Calculated properties

At the PBEsol level, CoF2 (space group P42/mnm) (on the lattice of MnF2) shows a largest spin moment on one atom of 2.595 μB. In experiments on unstrained CoF2 (rutile, P42/mnm), the ordered moment is 2.57 μB (powder, for Co, neutron diffraction).

According to HSE06, the scandium bismuth iron oxide ScBi2FeO6 (space group R3, No. 146) (+1% biaxial strain in the (0001) plane) has a largest spin moment on one atom of 4.202 μB.

At the vdW-DF-C09 level, CrTaO4 (space group I41md) (+1.6% biaxial strain in the (110) plane) shows a largest spin moment on one atom of 2.690 μB.

According to PBE, spherocobaltite (cobaltous carbonate) (spins alternating (0001) planes) has a largest spin moment on one atom of 2.576 μB and an energy relative to the ferromagnetic start of -22.66 meV per Co atom.

At the r2SCAN level, ordered Na0.5Li0.5V2O5 (space group Pm, No. 6) shows a largest spin moment on one atom of 0.930 μB.

According to HSE06, the strontium cobalt iron oxide Sr3CoFe2O6 (space group P4/mmm, No. 123) has a largest spin moment on one atom of 3.269 μB.

At the r2SCAN level, NbVAs2Cl2 (space group P2/m, No. 10) (+2% biaxial strain in the (010) plane) shows a largest spin moment on one atom of 1.928 μB.

At the PBE level, nickelous carbonate (NiCO3) (space group R-3c, No. 167) shows a largest spin moment on one atom of 1.628 μB. In the lab, it shows an ordered moment of 1.9 μB (for Ni, at 4.5 K, by neutron diffraction, on a powder).

At the PBE level, Co3O4 (space group Fd-3m) (at 4.5 GPa) shows a largest spin moment on one atom of 2.262 μB. Experiment gives Co3O4 (spinel, Fd-3m) at ambient pressure an ordered moment of 3.26 μB (powder, for Co, 4.2 K, neutron diffraction).

At the LDA level, the strontium titanium manganese oxide Sr2TiMnO6 (space group P4/mmm, No. 123) (+2% uniaxial strain along [100], other dimensions held) (remark: not the ground state) shows a largest spin moment on one atom of 2.524 μB, an energy relative to the unstrained cell of 4.392 meV/atom and a uniaxial stress, positive in tension of 6.677 GPa.

At the PBEsol level, the lead ruthenium oxide Pb3Ru2O7 (space group I4/mmm, No. 139) (remark: doubtful) shows a largest spin moment on one atom of 0.545 μB.

At the PBEsol level, the lanthanum iron aluminum oxide La3FeAl2O9 (space group Cmmm, No. 65) (remark: doubtful) shows a largest spin moment on one atom of 1.129 μB.

At the PBE level, Ta2Co3Ge (space group P63/mmc) shows a largest spin moment on one atom of 0.000 μB.

At the r2SCAN level, the rhenium cobalt lead oxide Re6Co2PbO18 (space group R-3m, No. 166) shows a largest spin moment on one atom of 2.050 μB.

At the PBE level, the calcium nickel germanide Ca2Ni3Ge2 (space group Pmma, No. 51) shows a largest spin moment on one atom of 0.000 μB.

According to PBE+U, silver chromium disulfide (AgCrS2) (space group R3m, No. 160) (-1% biaxial strain in the (0001) plane) has a largest spin moment on one atom of 3.270 μB, an energy relative to the unstrained cell of 1.457 meV/atom and a mean in-plane stress, positive in tension of -1.170 GPa. Measurements on unstrained AgCrS2 (R3m) find an ordered moment of 2.66 μB (for Cr, 1.5 K, neutron powder diffraction).

According to r2SCAN, the indium manganese zirconium fluoride InMnZrF7 (space group Cmcm, No. 63) has a largest spin moment on one atom of 4.640 μB.

At the TPSS level, the strontium hafnium manganese oxide Sr2HfMnO6 (space group P4/mmm, No. 123) (remark: not the ground state) shows a largest spin moment on one atom of 2.532 μB.

At the HSE06 level, the europium lead titanium oxide EuPbTi2O6 (space group I-42m, No. 121) shows a largest spin moment on one atom of 6.691 μB.

According to PBEsol, the nickel hafnium oxide NiHfO3 (space group R3c, No. 161) (on the lattice of NiTiO3) has a largest spin moment on one atom of 1.289 μB.

At the PBE+rVV10L level, Mn2PCl (space group P-6m2, No. 187) (on the lattice of Mn2AsCl) shows a largest spin moment on one atom of 3.909 μB.

At the LAK level, the cadmium manganese selenide CdMnSe2 (space group C2/m, No. 12) shows a largest spin moment on one atom of 4.360 μB.

According to RPBE, the hafnium niobium titanium oxide HfNbTi2O8 (space group Pm, No. 6) has a largest spin moment on one atom of 0.296 μB.

According to PBE, Pd14Ni6Bi7 (space group R-3) has a largest spin moment on one atom of 0.000 μB.